DFT results

compound, symmetry, system, method, remark, result, expt.
NbTiO₄ (100), "Pmma, No. 51", 3.9 Å film, hybrid DFT (HSE06), doubtful, calculated Eg 0.4 eV, -
PbIn₂HgBr₄, "C2/m, No. 12", -, DFT-PBEsol, -, hole effective mass (harmonic mean over directions) 0.476 m₀; highest zone-center phonon frequency of the computed cell 130.6 1/cm, -
tetragonal InAgS₂, -, "Ga substituting for In, 1 in 10", DFT (LDA), doubtful: it includes the strain energy of another functional's geometry, substitution energy E_sub -0.3 eV, -
Co₂Mo (001), "Cmcm, No. 63", 8.2 Å film, DFT-PBEsol, -, net spin moment 0.3 μ_B/atom, -
CaMgIn, P31m, "neutral In vacancy (next to 3 Ca and 6 Mg), 27-atom cell, from the pure elements", DFT (LDA), doubtful: it includes the strain energy of another functional's geometry, formation enthalpy 1.6 eV, -
TiSn4S9Se, Cm, "sheet, 1 layer", r2SCAN+rVV10, -, calculated Eg (direct) 0.941 eV, -
PdBaN, "P4₂/mmc, No. 131", "Cl substituting for N, 1 in 8", rev-vdW-DF2, -, DOS within ~0.4 eV of EF 0.463 states/eV per atom, -
Pt₅PdFe₂V, "Fmm2, No. 42", -, DFT (r2SCAN), doubtful, formation energy -0.4 eV per atom, -
Hf3Se2, I4/mmm, "sheet, 2 layers", r2SCAN+rVV10, -, DOS within ~0.2 eV of EF 0.282 states/eV per atom, -
WYN₃ (100), "Ama2, No. 40", 3.7 Å film, hybrid DFT (HSE06), -, ⟨dNN⟩ 1.892 Å; slab thickness d between the centres of the outermost atoms 2.339 Å; minimum interatomic distance 1.808 Å, -
Ga₆PdRu₅ (001), "Immm, No. 71", 6.4 Å film, HSE12s, doubtful, DOS within ~0.2 eV of EF 0.465 states/eV per atom, -
Sn₂TiO₆, "P4₂/mnm, No. 136", "Cl substituting for O (site 2 of 2), 1 in 24", SOGGA11, doubtful: it includes the strain energy of another functional's geometry, substitution energy E_sub 3.6 eV, -
rutile GeO2, P42/mnm, "Ta substituting for Ge, 1 in 8", DFT (r2SCAN), "doubtful: differences from other cells or methods may come from unequal k-meshes, smearings or other settings", highest spin moment of any atom 0.419 μ_B, -
MgCd3Te4, Pmm2, -, SOGGA11, -, calculated maximum gap around the Fermi energy 2.223 eV; calculated HOMO-LUMO energy gap ΔEHL 2.223 eV, -
ZrCu9Zn2, C2/m, "neutral Zn-on-Cu antisite (site 3 of 3), 36-atom cell, from the pure elements", hybrid DFT (HSE06), doubtful: it includes the strain energy of another functional's geometry, formation enthalpy -0.2 eV, -
B11 TiAu, P4/nmm, "W substituting for Au, 1 in 16", DFT-PBEsol, -, substitution energy E_sub 2.4 eV, -
Fe5Pt4Pd, P4/mmm, -, HSE03, -, DOS within ~0.2 eV of EF 0.456 states/eV per atom; near-EF spin polarization -52.99 %; highest spin moment of any atom 3.482 μ_B, -
SnAuPd₆, "P-6m2, No. 187", -, hybrid DFT (HSE06), -, DOS within ~0.4 eV of EF 0.535 states/eV per atom, -
NbLaPO (100), "P4/nmm, No. 129", 6.0 Å film, DFT (r2SCAN), -, work function φ 3.3 eV, -
Sn₃Mg₄ (100), "Immm, No. 71", 4.9 Å film, HSEsol, -, work function φ 4.0 eV, -
AgPd₆Fe₂ (100), "C2/m, No. 12", 8.1 Å film, HSE12s, -, work function φ 4.4 eV, -
ZnCu₂SiSSe₃, "Cm, No. 8", -, BLYP, -, calculated maximum gap around the Fermi energy 0.853 eV; calculated HOMO-LUMO energy gap ΔEHL 0.853 eV, -
SnAg₂S₂Te, "Cmc2₁, No. 36", -, DFT-PBEsol, -, atomic volume 26 Å3/atom, -
TiPd4Ni3Ge4, P-42m, -, MACE-MPA-0 (machine-learned potential), -, elastic modulus C44 19.79 GPa; isotropic Poisson ratio (VRH) 0.429; longitudinal sound speed in the polycrystalline material 4.229 km s⁻¹; S-wave velocity of the polycrystalline material 1.495 km s⁻¹; θD from the mean sound velocity 207.2 K, -
GaCuPt₂Sr (100), "I-4m2, No. 119", 8.3 Å film, HISS, -, calculated Eg 0.0 eV, -
CuSrSF (100), "P4/nmm, No. 129", 9.7 Å film, DFT-PBEsol, -, VBM depth below vacuum 3.8 eV, -
ZnAgYLa, "P4mm, No. 99", "Sr substituting for Y, 1 in 8", r2SCAN+SOC, -, DOS within ~0.4 eV of EF 0.833 states/eV per atom, -
FeRbS₂, "C2/m, No. 12", -, hybrid DFT (HSE06), -, calculated maximum gap around the Fermi energy 2.544 eV; calculated HOMO-LUMO energy gap ΔEHL 2.544 eV; highest spin moment of any atom 3.438 μ_B, "FeRbS2 (C2/c): ordered moment = 1.83 μB (for Fe, ordered moment quoted from Bronger and co-workers)"
B₄C₂SeS, "I-4, No. 82", -, LAK, -, strong-absorption onset (α = 10 μm⁻¹) 4.439 eV; reflectance R at λ = 589 nm 22.64 %; refractive index n (λ = 589 nm) 2.816; imaginary refractive index (589 nm) 0.002; refractive index n (λ = 193 nm) 4.176; imaginary refractive index (193 nm) 1.784, -
Nb₃Hf₃Si₂, "R-3, No. 148", -, DFT (r2SCAN), -, a 7.413 Å; cell length c 18.07 Å; mass per unit volume 10.08 g/cc; ⟨dNN⟩ 2.628 Å; Si–neighbour distance averaged over the 12 closest atoms 2.927 Å, -
LaOH (110), "F-43m, No. 216", 6.0 Å film, r2SCAN+rVV10, -, VBM depth below vacuum 4.4 eV, -
NiPd₂ (010), "Immm, No. 71", 9.2 Å film, hybrid DFT (HSE06), "doubtful: the cells may be in different spin or electronic states, so their differences needn't come from the stated change", highest spin moment of any atom 1.538 μ_B, -